Simulation summary

Compound  Symmetry  System  Functional  Volume [A^3/atom]  experimental value
monoclinic CoNi3Si4  #6  at 8 GPa  SevenNet-l3i5 (machine-learned potential)  11.6  -
B3 AgCl  -  -  MACE-MPA-0 (machine-learned potential)  28.1  AgCl (Fm-3m): volume 21.33 Å³/atom (diffraction)
monoclinic HORb  #11  (010) in-plane biaxial strain of +0.75%  PET-OMAD-S (machine-learned potential)  16.7  -
TlIn  R-3m  -  PBE  29.2  -
orthorhombic BiCu6In  #25  (001) in-plane biaxial strain of -1.5%  LDA  14.0  -
hexagonal LiPSr  #189  -  PBE  22.8  -
Mo4SSe6Te  Pm  +4.5% uniaxial strain along [010]  LDA  20.3  -
R8 Ge  R-3  -  PBE  21.6  Ge (Fd-3m): volume 22.64 Å³/atom (298 K, diffraction)
rhombohedral AgBiO2  #166  -  PBEsol  18.1  -
trigonal Mn2O14Pb3Si4  #150  -  PBE+U  13.1  -
orthorhombic InNi3Sn  #62  -  PBE  15.3  -
La2GeMoN4  P-6m2  -  LAK  15.2  -